Calculated properties

| formula | symmetry | theory | estimated Ce³⁺ Stokes shift [eV] | predicted full width at half maximum of each of the two Ce³⁺ emission sub-bands at 300 K [meV] |
|---|---|---|---|---|
| Y3Si6N11 | P4bm | an estimate of Ce³⁺'s light (r²SCAN+U ΔSCF and a learned potential's force constants) | 0.35 | 265 |
| BaInI$_{3}$ | Pnma | an estimate of Ce³⁺'s light (r²SCAN+U ΔSCF and a learned potential's force constants) | 0.08 | 105 |